| Formula | Symmetry | System | Functional | Calculated Eg [eV] | experiment |
|---|---|---|---|---|---|
| Ga2PAs | R3m | - | PBE+D3 | 0.85 | GaP0.5As0.5 (alloy, F-43m): band gap 2.05 eV |
| GeSiO4 | C2 | at 4 GPa | HSE06@PBE | 6.35 | - |
| MgSnO3 | R32 | at 5 GPa | r2SCAN+D3(BJ)-ATM+SOC | 3.32 | MgSnO3 (phase not stated): optical gap 3.38 eV (film, direct allowed, spray-deposited from 1:1 Mg:Sn solution, annealed at 500 C, Tauc plot) |
| hcp La | - | biaxial ε∥ = +2%, (0001) plane | DFT (LDA) | 0.00 | unstrained La (Fm-3m): band gap 0 eV (a metal, no gap) |
| Mo2SSe2Te | P3m1, trigonal | ε_[0001] = -2.25%, uniaxial | GW (G₀W₀@PBE) | 0.70 | - |
| WHfS5 | Pmn2_1, orthorhombic | at p = 2.5 GPa | DFT (LDA) | 0.00 | - |
| Al2ScYO6 | P-3m1, trigonal | biaxial ε∥ = -1.2%, (10-10) plane | DFT-HSE06 | 5.72 | - |
| WSTe | P-3m1, trigonal | - | PBE+D3(BJ) | 0.25 | - |